Simulation summary

[DFT-HSE06] tetragonal titanium oxide Ti₄O₅ in I4/m, No. 87: density of states within about 0.4 eV of the Fermi level = 0.305 states/eV per atom
[DFT-r2SCAN] tetragonal IrPt₆Pd intermetallic in P4/mmm, No. 123, neutral palladium vacancy (V_{Pd}), 32 atoms per supercell: density of states within about 0.4 eV of the Fermi level = 1.406 states/eV per atom
[DFT-r2SCAN] tetragonal Hg₂GeTe₄ in I4̄, No. 82, gold incorporated on the mercury sublattice (Au_{Hg}) (site 2 of 2), site fraction 1/10: theoretical widest gap near the Fermi level = 0.364 eV, theoretical gap between filled and empty levels = 0.000 eV [expt.: undoped Hg2GeTe4 (I-4): band gap 0.4 eV (polycrystal, Goldsmid-Sharp estimate from the measured Seebeck maximum)]
[r2SCAN+rVV10+SOC] TiSn2PtSe8 in P2/m, neutral Pt-on-Se antisite (next to 2 Sn and 1 Ti), 24-atom cell, from the pure elements (remark: doubtful: it includes the strain energy of another functional's geometry): formation energy = 1.19 eV
[DFT-HSE06] CuAl2-type FeSn₂, rhenium incorporated on the iron sublattice (Re_{Fe}), site fraction 1/8 (remark: not the ground state): density of states within about 0.4 eV of the Fermi level = 0.317 states/eV per atom, spin polarisation near the Fermi level = 5.89 %, net spin moment of the cell = 18.2 μB, largest spin moment on one atom = 3.045 μB
[mTASK] RhTeBr, two-dimensional structure: electron affinity = 3.74 eV
[DFT-PBEsol] orthorhombic titanium tantalum oxide TiTaO₄ in Cmm2, No. 35, tin incorporated on the titanium sublattice (Sn_{Ti}) (site 2 of 3), site fraction 1/6: density of states within about 0.4 eV of the Fermi level = 0.411 states/eV per atom, spin polarisation near the Fermi level = 29.11 %, net spin moment of the cell = 3.326 μB, largest spin moment on one atom = 0.573 μB
[DFT-PBEsol] orthorhombic hafnium zirconium titanium nitride HfZr₂TiN₂ in Amm2, No. 38, (010) facet, 7.6-Å-thick slab: density of states within about 0.2 eV of the Fermi level = 0.902 states/eV per atom
[WC] tetragonal MnFePd₃Ni₃ intermetallic in P4mm, No. 99, silver incorporated on the manganese sublattice (Ag_{Mn}), site fraction 1/4 (remark: doubtful: it includes the strain energy of another functional's geometry): substitution energy = 0.94 eV
[optPBE-vdW] TaW5 in C2/m, (110) surface, 12.0 Å film (remark: doubtful: it includes the strain energy of another functional's geometry): surface energy = 3.77 J/m²
[DFT-HSE06] tetragonal Ti₂Si₃C₅ in I4̄m2, No. 119, tantalum incorporated on the titanium sublattice (Ta_{Ti}), site fraction 1/10 (remark: doubtful: the k-mesh, or the interpolation on it, may be too coarse): theoretical widest gap near the Fermi level = 0.912 eV, net spin moment of the cell = 0.000 μB, largest spin moment on one atom = 0.000 μB
[HISS+SOC] rhombohedral HgGa₄Sb₄Te in R3m, No. 160, bismuth incorporated on the antimony sublattice (Bi_{Sb}) (site 3 of 4), site fraction 1/16: theoretical widest gap near the Fermi level = 0.376 eV, theoretical gap between filled and empty levels = 0.376 eV
[DFT-r2SCAN] trigonal rubidium lithium vanadium bromide Rb₂LiVBr₆ in P3̄m1, No. 164: lattice constant a = 7.419 Å, lattice constant c = 6.363 Å
[DFT-HSE06] rhombohedral titanium molybdenum carbide TiMoC in R3m, No. 160, chromium incorporated on the molybdenum sublattice (Cr_{Mo}) (site 2 of 2), site fraction 1/8: substitution energy = 1.57 eV
[MS2] SrPbH6 in R-3 (remark: doubtful: so small a gap may close between the k-points): onset of strong absorption (10 per μm) = 2.178 eV, reflectance at 589 nm = 26.07 %, refractive index at 589 nm = 3.038, extinction coefficient at 589 nm = 0.363, refractive index at 193 nm = 1.663, extinction coefficient at 193 nm = 1.586
[DFT-HSE06] double perovskite In₂MnNiO₆: theoretical band gap = 2.92 eV
[DFT-HSE06] orthorhombic Zr₃GeO in Cmcm, No. 63, (100) facet, 5.3-Å-thick slab: work function = 3.27 eV
[DFT-PBEsol] orthorhombic yttrium germanide Y₂Ge₅ in Pmmn, No. 59, (100) facet, 3.9-Å-thick slab: work function = 4.15 eV
[TM] Ba₂Ag intermetallic, (100)-cut slab, with a thickness of about 12 Å: density of states within about 0.2 eV of the Fermi level = 1.002 states/eV per atom
[HISS+SOC] orthorhombic gold tin indium selenide AuSnInSe₃ in Cmcm, No. 63: theoretical widest gap near the Fermi level = 1.043 eV, theoretical gap between filled and empty levels = 1.043 eV
[DFT-PBEsol] tetragonal NbV₄Pt₅ intermetallic in P4/mmm, No. 123, gold incorporated on the platinum sublattice (Au_{Pt}) (site 3 of 3), doped with 10% gold: density of states within about 0.4 eV of the Fermi level = 0.839 states/eV per atom
[SevenNet-0 (machine-learned potential)] monoclinic hafnium copper germanide Hf₂CuGe₂ in C2/m, No. 12, (010) facet, 5.7-Å-thick slab: surface energy = 1.62 J/m²
[DFT-r2SCAN] rhombohedral Mo₃Co₃Al₂ intermetallic in R32, No. 155, copper incorporated on the aluminum sublattice (Cu_{Al}), site fraction 1/8: substitution energy = 1.09 eV
[DFT (LDA)] tetragonal potassium sodium cadmium fluoride K₂NaCdF₆ in I4/m, No. 87, neutral fluorine vacancy (V_{F}) (4-fold site), pure-element reservoirs, 30-atom supercell (remark: doubtful: it includes the strain energy of another functional's geometry): formation energy = 0.66 eV
[DFT-r2SCAN] tetragonal nickel indium phosphide Ni₈In₂P in P4/mmm, No. 123, arsenic incorporated on the phosphorus sublattice (As_{P}), site fraction 1/4: substitution energy = 1.14 eV
[DD-RSH-CAM] double perovskite Sr₂LuNbO₆, neutral lutetium vacancy (V_{Lu}), 40 atoms per supercell (remark: doubtful): theoretical widest gap near the Fermi level = 2.326 eV
[DFT-r2SCAN] gamma-TaNO, (001) facet, 6.4-Å-thick slab: ionization potential = 6.25 eV
[DFT-HSE06] monoclinic silver tin selenide Ag₅SnSe₆ in C2/m, No. 12: theoretical band gap = 0.00 eV
[DFT-HSE06] monoclinic Cu₂InAlS₂Se₂ in C2, No. 5, (100) facet, 11.0-Å-thick slab: electron affinity = 3.52 eV
[DFT (LDA)] monoclinic In₂PSb in Pm, No. 6, neutral antimony vacancy (V_{Sb}) (site 2 of 3), 24 atoms per supercell: theoretical gap between filled and empty levels = 0.000 eV
[DFT-PBEsol] rhombohedral rubidium bromide RbBr in R3m, No. 160: shear modulus (Hill average) = 6.38 GPa, Young's modulus (Hill average) = 16.57 GPa, elastic constant C11 = 19.37 GPa, elastic constant C12 = 9.87 GPa, elastic constant C13 = 9.65 GPa, elastic constant C33 = 26.89 GPa [expt.: RbBr (Fm-3m): Young's modulus 17 GPa (polycrystal, 298 K); RbBr (rock salt, Fm-3m): shear modulus 6.46 GPa (single crystal, 300 K, Hill average of measured single-crystal constants, ultrasonic pulse)]
[DFT-HSE06] hexagonal Ti₄SnSiN₂ in P6̄m2, No. 187, oxygen incorporated on the nitrogen sublattice (O_{N}), site fraction 1/8 (remark: doubtful): substitution energy = -0.81 eV